Simulation summary

When ScHfFeCo (P4mm) is calculated with r2SCAN, the magnitude of the spin contribution to the iron magnetic moment in the presence of SOC is 0.59 μB, the magnitude of the spin contribution to the cobalt magnetic moment in the presence of SOC is 1.12 μB and the net spin magnetisation including spin-orbit coupling is 0.20 μB per formula unit.
We ran r2SCAN on tetragonal VW2Mo5 (I4/mmm, No. 139) and found that its interband contribution to ε_2 at 0.5 eV is 21, its interband contribution to ε_2 at 0.75 eV is 21, its interband contribution to ε_2 at 1 eV is 28, its interband contribution to ε_2 at 1.25 eV is 31, its interband contribution to ε_2 at 1.5 eV is 31 and its interband contribution to ε_2 at 2 eV is 26.
We ran r2SCAN on tin-119 Mössbauer spectra of tetragonal SrPtSn2Si (I4mm, No. 107) and found that its δ(Sn) relative to CaSnO3 or SnO2 is 2.11 mm/s, its tin quadrupole splitting Δ is -1.47 mm/s, its zz component of the Sn electric-field-gradient tensor in its principal axis system is 17.3 ×10²¹ V/m² and its η of the EFG at Sn is 0.39.
We ran r2SCAN+rVV10 on triclinic C6H7BrClN (P-1, No. 2) and found that its V/N is 11.3 Å³/atom. Experiment gives it a volume of 12.32 Å³/atom (293 K, diffraction).